Simulation summary

Within r2SCAN+rVV10, TaPt2S3Se3 (space group P3m1) (remark: doubtful: it includes the strain energy of another functional's geometry) is found to have a formation energy from the elements of -0.7 eV/atom.

Ge4Mn4Y3 (space group Immm) was studied in PET-OMat-S (machine-learned potential), where its B_0 equals 81 GPa.

Within DFT (LDA), BaIn6Sn2 (space group P4/mmm) is found to have a cell volume per atom of 28 A^3/atom.

Within DFT-PBEsol, InAl5P2As4 (space group P3m1) (at 1 GPa) is found to have a cell volume per atom of 23 A^3/atom.

Within revTPSS, AsCd4ISe2 (space group Ama2) (remark: doubtful: it includes the strain energy of another functional's geometry) is found to have a formation energy from the elements of -0.4 eV/atom.

Within DFT-PBEsol, AuSi2 (space group Pbca) is found to have a cell volume per atom of 17 A^3/atom.

Within vdW-DF2, Hf3Si (space group Pmmn) is found to have an electronic density of states near the Fermi level (within about 0.2 eV) of 0.654 states/eV per atom.

Within MACE-MPA-0 (machine-learned potential), Au4Ba2GaZn3 (space group P-4m2) is found to have a minimum optical phonon frequency ω_min at the Γ point (imaginary modes negative) of 26.84 cm⁻¹.

Within vdW-DF-cx, Hf3Ti2S5Se5 (space group Cm) (remark: doubtful: it includes the strain energy of another functional's geometry) is found to have a formation energy from the elements of -1.5 eV/atom.

NiPd2Rh7 (space group C2) was studied in DFT-PBEsol, where its net magnetization equals 0.1 Bohr magnetons per atom.

Rb2MgH4 (space group I4/mmm) was studied in DFT-PBEsol, where its C33 equals 35.94 GPa, its C44 equals 10.82 GPa, its Poisson's ratio from the Hill-averaged bulk and shear moduli equals 0.207, its longitudinal sound speed in the polycrystalline material equals 3.852 km s⁻¹, its polycrystalline transverse sound velocity equals 2.343 km s⁻¹ and its θ_D from the mean sound velocity equals 300.2 K.

Bi3InS2Te4 (space group R3m) was studied in rev-vdW-DF2, where its formation energy from the elements equals -0.3 eV/atom.

Within optB88-vdW, Au2GaPdSc4 (space group R-3m) is found to have a computed bandgap of 0.0 eV.

Within EAM (force field), L12 AgPt3 is found to have a cell volume per atom of 15 A^3/atom. Experiment gives it a volume of 14.83 Å³/atom (diffraction).

Within DFT-r2SCAN, HfO8Ta2V (space group C222) (3 GPa) is found to have a cell volume per atom of 13 A^3/atom.

CuF6Gd (space group R-3m) was studied in MS-PBEl, where its net magnetization equals 1.1 Bohr magnetons per atom.

Within DFT-PBEsol, HfZn5Zr4 (space group P4/mmm) (uniaxially strained by -1.6% along [100]) is found to have a computed bandgap of 0.0 eV.

Within SevenNet-l3i5 (machine-learned potential), Ag2CuPO4 (space group P1) (+1.6% uniaxial strain along [001]) is found to have a cell volume per atom of 14 A^3/atom.

N8Nb3Ta5 (space group Amm2) was studied in r2SCAN+SOC, where its electronic density of states near the Fermi level (within about 0.4 eV) equals 0.164 states/eV per atom.

C9H5N (space group P-1) (biaxial ε_∥ = -1.5%, (010) plane) was studied in HSE06+D3(BJ) (remark: doubtful), where its hole effective mass (harmonic mean over directions) equals 3.095 m0.

BaH5RhSr (space group Imm2) (uniaxially strained by +2.4% along [100]) was studied in vdW-DF-cx, where its cell volume per atom equals 15 A^3/atom.

Within r2SCANh, CdMg2SeTe3Zn (space group Pm) is found to have a computed bandgap of 2.5 eV.

CaLaInSn (space group Amm2) was studied in DFT (LDA), where its electronic density of states near the Fermi level (within about 0.2 eV) equals 0.600 states/eV per atom and its Fermi-surface average of v_F equals 3.138 10⁵ m/s.

Within rev-vdW-DF2, Se2Ti (space group P63mc) (biaxial ε_∥ = +0.8%, (0001) plane) (remark: doubtful: the average over energy may be far from the value at the Fermi level itself, and can even change the other way) is found to have an electronic density of states near the Fermi level (within about 0.2 eV) of 0.351 states/eV per atom.

BaTiV2O8 (space group P-3m1) was studied in WC, where its B_0 equals 84 GPa.

AsGa5N5Sb (space group P3m1) was studied in rev-vdW-DF2, where its computed bandgap equals 0.0 eV.

Mn3Si (space group Pm-3n) (2 GPa) was studied in DFT-PBEsol, where its cell volume per atom equals 11 A^3/atom. In experiments on Mn3Si (Fm-3m) at ambient pressure, the volume is 11.71 Å³/atom (diffraction).

O3PbZn2 (space group Immm) (5 GPa) was studied in r2SCAN+D3(BJ), where its hole effective mass (harmonic mean over directions) equals 0.819 m0.

Within DFT-r2SCAN, LaO4SrV (space group Cmcm) is found to have a computed bandgap of 0.0 eV.

Ir7Pb (space group Fm-3m) was studied in r2SCAN+rVV10 (remark: doubtful), where its electronic density of states near the Fermi level (within about 0.2 eV) equals 0.728 states/eV per atom.

Within DFT-HSE06, Al2CoPt (space group P21) (uniaxially strained by -1.5% along [100]) is found to have a net magnetization of 0.3 Bohr magnetons per atom.

Within r2SCAN+D4, C5H3I2N (space group Fmm2) (1 GPa) is found to have a hole effective mass (harmonic mean over directions) of 0.936 m0.